Computed values

1T-PtSe2 | DFT (LDA) | second-order elastic constant C33 69.59 GPa | second-order elastic constant C44 43.34 GPa; vs measured: PtSe2 (layered, P-3m1): C33 = 31.8 GPa (film, low-frequency Raman and coherent phonon spectroscopy)
InSc2N3 [I4/mmm] | PBE0 | calculated bandgap energy 2.4 eV
KNO3 phase IV, biaxially strained by +2% in the (001) plane | PET-OMAD-S (machine-learned potential) | ΔE vs. the undeformed cell 1.056 meV per atom | mean in-plane stress σ∥ (positive = tensile) 0.519 GPa
Ge2SbAsTe5 [P3m1] | rev-vdW-DF2 | mean atomic volume 29 Å^3/atom
HgZnBiI [P3m1] | DFT-PBE | formation enthalpy -0.1 eV atom⁻¹
ZrW2N3 [P-3m1] | optB88-vdW | DOS near EF (about ±0.2 eV) 0.456 states/eV per atom
M'-type YTaO4, biaxially strained by +0.5% in the (100) plane | DFT-PBE | calculated bandgap energy 4.1 eV; vs measured: unstrained YTaO4 (P2/c): band gap = 5.1 eV (powder, absorption edge and luminescence excitation)
CsRbPb2Cl6 [P4/mmm] | PET-OMAD-S+D3(BJ) (machine-learned potential) | mean atomic volume 34 Å^3/atom
NaLaVO4 [I4mm], FM spin arrangement | rSCAN (remark: doubtful) | DOS near EF (about ±0.4 eV) 0.358 states/eV per atom | spin polarization near EF 96.83 %
CdFeBr4, sheet | DFT-PBEsol | work function φ 5.2 eV
HfNbC2 [P4/mmm] | PET-OMat-S (machine-learned potential) (remark: without LO-TO splitting) | highest phonon wavenumber at q = 0 (without LO–TO splitting) 599 cm-1
Zr3S5Se [P3m1] | DFT (LDA) (remark: doubtful: the gap is so narrow that the bands may be inverted) | average electron effective mass 0.53 m0
Hf2NbTa2C5 [Imm2] | LAK | mean atomic volume 12 Å^3/atom
ordered Sn0.25Ge0.75S [Cmmm] | DFT-PBEsol | density 4.800 g/cm3 | avg. NN distance rNN 2.684 angstrom | unit-cell edge length a 7.706 angstrom | unit cell dimension b 10.88 angstrom | c-axis lattice parameter 3.838 angstrom | mean S-site bond distance (CN = 6) 2.720 angstrom
Li2AuF5 [Cmcm] | r2SCAN+D4+SOC (remark: doubtful: it includes the strain energy of another functional's geometry) | formation enthalpy -2.1 eV atom⁻¹
PdNi [P-3m1] | EAM (force field) (remark: without LO-TO splitting) | highest phonon wavenumber at q = 0 (without LO–TO splitting) 267 cm-1